Calculated properties

Hf2ZrAlC4 in Pmmm was studied in AM05, where its near-Fermi-level density of states (DOS, window half-width ≈ 0.2 eV) equals 0.388 states/eV per atom. Experiment gives unstrained NiSi2 (Fm-3m) a plasma energy of 4.6 eV (Drude fit to optical constants). Experiment gives unstrained NiSi2 (Fm-3m) a plasma energy of 4.6 eV. nickel disilicide in Fm-3m (+2% biaxial strain in the (001) plane) was studied in DFT-PBEsol, where its near-Fermi-level density of states (DOS, window half-width ≈ 0.2 eV) equals 0.298 states/eV per atom, its Fermi-surface average of vF equals 6.559 10⁵ m/s, its Drude plasma energy ħω_p averaged over directions equals 5.493 eV, its intraband plasma energy for polarisation parallel to the basal plane equals 5.627 eV, its bare c-axis plasma frequency ωp,c equals 5.213 eV and its ρ0λ averaged over transport directions equals 13.01 10⁻¹⁶ Ω m². Ru2VZn in P4/mmm (at 16 GPa) was studied in DFT-r2SCAN, where its near-Fermi-level density of states (DOS, window half-width ≈ 0.2 eV) equals 0.590 states/eV per atom and its Fermi-surface average of vF equals 3.928 10⁵ m/s. Within vdW-DF3-opt2, BaCdGaPd in R3m (-1% uniaxial strain along [0001]) is found to have a near-Fermi-level density of states (DOS, window half-width ≈ 0.2 eV) of 0.644 states/eV per atom and a Fermi-surface average of vF of 4.532 10⁵ m/s. AgBPt2 in P-3m1 was studied in mBEEF, where its near-Fermi-level density of states (DOS, window half-width ≈ 0.2 eV) equals 0.244 states/eV per atom and its Fermi-surface average of vF equals 6.885 10⁵ m/s. Within DFT-PBEsol, WVSiGe3 in Amm2 is found to have a near-Fermi-level density of states (DOS, window half-width ≈ 0.2 eV) of 0.360 states/eV per atom, a polycrystalline shear modulus in the Voigt-Reuss-Hill approximation of 142.9 GPa, a Young's modulus (Voigt–Reuss–Hill average) of 338.4 GPa, a Drude plasma energy ħω_p averaged over directions of 3.753 eV, a ρ0λ averaged over transport directions of 16.59 10⁻¹⁶ Ω m² and a VRH Poisson's ratio of 0.184. WMo4 in C2/m was studied in DFT-HSE06, where its near-Fermi-level density of states (DOS, window half-width ≈ 0.2 eV) equals 0.419 states/eV per atom. IrPt2Zn in Cmmm was studied in vdW-DF2, where its near-Fermi-level density of states (DOS, window half-width ≈ 0.2 eV) equals 0.875 states/eV per atom, its Fermi-surface average of vF equals 4.568 10⁵ m/s, its Drude plasma energy ħω_p averaged over directions equals 6.471 eV and its ρ0λ averaged over transport directions equals 6.789 10⁻¹⁶ Ω m². Ag4Au3 in Immm was studied in DFT-PBEsol, where its near-Fermi-level density of states (DOS, window half-width ≈ 0.2 eV) equals 0.239 states/eV per atom, its polycrystalline shear modulus in the Voigt-Reuss-Hill approximation equals 34.53 GPa, its Young's modulus (Voigt–Reuss–Hill average) equals 95.85 GPa, its VRH Poisson's ratio equals 0.388, its longitudinal wave speed cL in a polycrystal equals 3.612 km/s and its S-wave velocity of the polycrystalline material equals 1.545 km/s. Within DFT-HSE06, PtRh3Sr2 in R-3m is found to have a near-Fermi-level density of states (DOS, window half-width ≈ 0.2 eV) of 0.524 states/eV per atom, a polycrystalline shear modulus in the Voigt-Reuss-Hill approximation of 55.07 GPa, a Young's modulus (Voigt–Reuss–Hill average) of 143.5 GPa, an elastic stiffness constant C11 of 196.0 GPa, an elastic stiffness constant C12 of 84.24 GPa and an elastic stiffness constant C13 of 83.25 GPa. Within DFT-HSE06, Ca2Pd2Sn in Immm is found to have a near-Fermi-level density of states (DOS, window half-width ≈ 0.2 eV) of 0.376 states/eV per atom. Within r2SCAN+SOC, C2HfTa2 in Immm is found to have a near-Fermi-level density of states (DOS, window half-width ≈ 0.2 eV) of 0.279 states/eV per atom. Within DFT-PBEsol, AlGa3Rh4Y2 in Amm2 is found to have a near-Fermi-level density of states (DOS, window half-width ≈ 0.2 eV) of 0.495 states/eV per atom. NiSc in Pm-3m was studied in DFT-r2SCAN, where its near-Fermi-level density of states (DOS, window half-width ≈ 0.2 eV) equals 0.652 states/eV per atom and its Fermi-surface average of vF equals 6.074 10⁵ m/s. InNbTiZn in P4mm was studied in TPSS, where its near-Fermi-level density of states (DOS, window half-width ≈ 0.2 eV) equals 0.650 states/eV per atom and its Fermi-surface average of vF equals 3.296 10⁵ m/s. Within DFT-PBEsol, AsTa3 in Pm-3n is found to have a near-Fermi-level density of states (DOS, window half-width ≈ 0.2 eV) of 0.435 states/eV per atom, a polycrystalline shear modulus in the Voigt-Reuss-Hill approximation of 94.57 GPa, a Young's modulus (Voigt–Reuss–Hill average) of 246.1 GPa, an elastic stiffness constant C11 of 368.4 GPa, an elastic stiffness constant C12 of 125.3 GPa and an elastic stiffness constant C44 of 79.89 GPa.